compound & symmetry & system & method & remark & result & experiment \\
\hline
Zr3CN2 & P-3m1 & neutral N-on-C antisite, 36-atom cell & DFT-LDA & - & mean density of states in a window of roughly ±0.4 eV centred on E_F 0.274 states/eV per atom & - \\
L10 NiZn (110) & P4/mmm & 3.8 Å film & DFT (PBE) & - & E_vac − E_F 4.40 eV & - \\
As2Se3 & C2/m & - & revPBE+D3(BJ) & - & calculated E_gap 0.51 eV & As2Se3 (amorphous): optical gap = 1.7 eV (optical absorption edge) \\
Si₇C & P4̄3m & - & PET-OMAD-S (machine-learned potential) & - & atomic volume 17.2 Å³ per atom & - \\
rhombohedral graphite (carbon) & R3̄m & two-dimensional (2D) nanosheet, 3 layers & rev-vdW-DF2 & doubtful & E_vac − E_F 4.46 eV & C (graphene monolayer, P63/mmc): work function = 4.4 eV (monolayer, UPS) \\
Hf2InC MAX phase & P63/mmc & (10-10) surface, 8.6 Å film & MACE-MPA-0 (machine-learned potential) & - & surface energy 2.09 J/m2 & - \\
In₉AlGa₂Se₁₂ & P31m & - & PBE+D3(BJ) & - & effective mass of electrons 0.09 m0 & - \\
TiMoCu2 & Pmn21 & - & MACE-MPA-0 (machine-learned potential) & - & polycrystalline shear modulus in the Voigt-Reuss-Hill approximation 32.83 GPa; Young's modulus (Voigt–Reuss–Hill average) 91.93 GPa & - \\
zinc-blende GaAs & F-43m & (110) surface, 8.1 Å film & DFT (PBE) & - & surface energy 0.56 J/m2 & surface energy = 0.86 J/m² (zinc-blende, (110) face) \\
CoNiB & Ima2 & - & DFT (PBEsol) & - & mean density of states in a window of roughly ±0.4 eV centred on E_F 1.108 states/eV per atom; DOS spin polarization near E_F -16.18 %; maximum spin magnetic moment on a single atom 0.280 μB & - \\
NaYbS₂ (112̄0) & R3̄m & 7.7 Å film & r2SCAN meta-GGA & 4f levels left out & valence band maximum below the vacuum level 5.32 eV & - \\
ordered Sc₀.₅Al₀.₅N & P4/mmm & - & WC & - & calculated E_gap 0.64 eV & - \\
ScCdInO4 & R3m & (11-20) surface, 5.1 Å film & DFT-LDA & - & surface energy 1.31 J/m2 & - \\
Ba4SnPbO8 & Cmmm & - & DFT (PBEsol) & doubtful & m_h* (harmonic average over directions) 1.591 m0 & - \\
ScZr₂C₃ (001) & I4/mmm & 20.8 Å film & DFT (PBE) & - & E_vac − E_F 4.49 eV & - \\
InSe (indium monoselenide) & R3m & two-dimensional (2D) nanosheet, 1 layer & PBE+D3(BJ) & - & electron affinity χ 4.33 eV & InSe (layered, R3m): electron affinity = 4.45 eV (few layers) \\